Calculated properties

When As1 B4 P1 Sb2 (Pmm2) (at a pressure of 6 GPa) is calculated with DFT (PBEsol), the volume is 14.4 Å³ per atom.
When Br1 Ca1 Cl1 H4 O2 (Imm2) is calculated with MACE-MPA-0 (machine-learned potential), the volume is 18.6 Å³ per atom.
When Ir1 Ni1 Si3 W1 (Pmm2) is calculated with DFT (r2SCAN), the volume is 15.1 Å³ per atom.
Experimentally, unstrained InN (P63mc) has a volume of 15.39 Å³/atom (diffraction). We ran optB88-vdW on rocksalt InN (+3% [110] uniaxial strain) and found that its volume is 13.5 Å³ per atom.
When Ba1 Mg2 S2 Se1 (Immm) (+3% [001] uniaxial strain) is calculated with DFT (LDA), the volume is 23.2 Å³ per atom.
We ran r²SCANh on Cd2 Cs1 K1 Po2 S1 (Cm) (+1.2% (001) biaxial strain) and found that its volume is 37.8 Å³ per atom.
In the lab, Cu2 O1 (Pn-3m) shows a volume of 12.96 Å³/atom (diffraction). We ran hybrid DFT (HSE06) on Cu2 O1 (Cmcm) and found that its volume is 14.1 Å³ per atom.
When As1 In3 S1 Se1 (C2) is calculated with DFT (r2SCAN), the volume is 23.3 Å³ per atom.
As measured, unstrained BiInO3 (Pna21) has a volume of 13.99 Å³/atom (diffraction). When perovskite BiInO3 (Pna21) (+0.5% (010) biaxial strain) is calculated with hybrid DFT (HSE06), the volume is 14.3 Å³ per atom.
We ran HSE06+D3(BJ) on Hf1 Pt2 S10 Ta2 (C2/m) (+1.5% (100) biaxial strain) and found that its volume is 19.2 Å³ per atom.
When CdI2-type HfTe2 (at a pressure of 1 GPa) is calculated with rev-vdW-DF2, the volume is 29.9 Å³ per atom.
When Ag1 Ba1 Pd1 Sr1 (Amm2) (-2% (001) biaxial strain) is calculated with r²SCAN+SOC, the volume is 30.7 Å³ per atom.
We ran r²SCAN+SOC on Ge1 In2 La3 (P-3m1) and found that its volume is 29.2 Å³ per atom.
When Ga3AlP3N (R3m) is calculated with HISS+SOC, the volume is 17.5 Å³ per atom.
When tetragonal CHN (I4mm) (at 4.5 GPa) is calculated with vdW-DF-C09, the volume is 9.1 Å³ per atom.
When MgV2S6 (C2/m) (-1.5% biaxial strain in the (001) plane) is calculated with DFT (r2SCAN), the volume is 22.7 Å³ per atom.
We ran TM on Hf3 Nb1 Sn2 (Amm2) and found that its volume is 20.5 Å³ per atom.
In the lab, Hg1 Se1 (F-43m) shows a volume of 27.98 Å³/atom (diffraction). When Hg1 Se1 (P42/mnm) is calculated with Stillinger-Weber (force field), the volume is 30.3 Å³ per atom.
When Br1 Cl1 H2 Na4 (P2/m) (at a pressure of 6 GPa) is calculated with DFT (PBEsol), the volume is 16.1 Å³ per atom.
We ran PET-OMAD-S (machine-learned potential) on Ge2 O8 Ti1 Zr1 (Immm) and found that its volume is 10.5 Å³ per atom.
When In1 Li1 Te2 (P-3m1) (+1.5% [11-20] uniaxial strain) is calculated with DFT (PBEsol), the volume is 26.3 Å³ per atom.
When Hf1 Sn2 Te6 (C2/m) is calculated with rVV10, the volume is 32.8 Å³ per atom.
When As1 Ga2 N1 (P3m1) (+1% (11-20) biaxial strain) is calculated with SevenNet-0 (machine-learned potential), the volume is 18.0 Å³ per atom.
We ran DFT (PBEsol) on Al2 In3 N2 Sb3 (R3m) and found that its volume is 23.9 Å³ per atom.